First-principles data

When SbPO4 (P21/m) is measured, the density is 4.45 g/cm³ (X-ray density). At the vdW-DF-cx level, SbPO₄ (No. 14) shows a calculated density of 4.47 g/cm^3 and an energy relative to competing phases of -68 meV per atom. At the r2SCAN meta-GGA level, TmZnAsO (P4/nmm) shows a ΔEf of -2.07 eV/atom. According to r2SCAN meta-GGA, the (20-21) surface of ScHf (P-6m2) has a specific surface energy of 1.67 J/m². At the r²SCAN+rVV10 level, ordered Ba₀.₅Sr₀.₅O (No. 166) shows a ΔEf of -2.92 eV/atom. Experimentally, Zn2MoO4(TeO3) (P21) has a volume of 14.14 Å³/atom (293 K, diffraction). At the HSE06 hybrid DFT level, Zn₂MoO₄(TeO₃) (No. 4) shows a V/N of 14.6 Å³/atom. According to r2SCAN meta-GGA, PuIr₃B₂ (No. 191) has a shear modulus G of 145 GPa and an elastic modulus (E) of 368 GPa. According to Meep, on r²SCAN, Fe₆Si₂B (No. 189) has an extinction ratio of the wire-grid polariser at a wavelength of 193 nm of 25.8 dB and a WGP transmittance at 193 nm of 29 %. At the Boltzmann equation in r²SCAN+U level, CaCoF₆ (No. 148) shows an off-diagonal share of the phonon thermal conductivity at 300 K in an r2SCAN+U BTE calculation of 20.48 % and an average frequency-normalised phonon broadening at 300 K at the r2SCAN+U level of 6.2 %.